Simulation summary

crystal  space group  case  functional  remark  result  observed
scandium vanadate (ScVO4)  Cmcm, No. 63  -  HSE06  -  calculated band gap 4.63 eV  ScVO4 (I41/amd): optical gap = 3.49 eV (77 K, lowest band of the luminescence excitation spectrum)
Ag16Sn7TcTe8S16  Fmm2, No. 42  (001) face  r2SCAN+rVV10  may be polar  surface energy 0.54 J/m2  -
DySnSbO6  P312, No. 149  -  HSE06  4f levels left out  calculated least direct gap 5.06 eV  -
Cs2NaGdI6  Fm-3m, No. 225  -  r2SCAN  -  calculated band gap 2.58 eV  -
Ge2Te3  R-3  -  HSE06  -  calculated least direct gap 1.76 eV  -
ZnBeGe2N4  I-4, No. 82  Au_Ge  r2SCAN, against HSE06's band edges  -  defect's donor level, below the conduction-band bottom 3.01 eV; defect's acceptor level, above the valence-band top 1.52 eV; defect's deepest level, from the nearer band edge 1.52 eV  -
InRe4C14O14I3  C2/c, No. 15  -  r2SCAN+rVV10  -  bulk modulus 10 GPa  -
Sc2OsAu  Fm-3m, No. 225  (311) face  r2SCAN+rVV10  -  work function 3.57 eV  -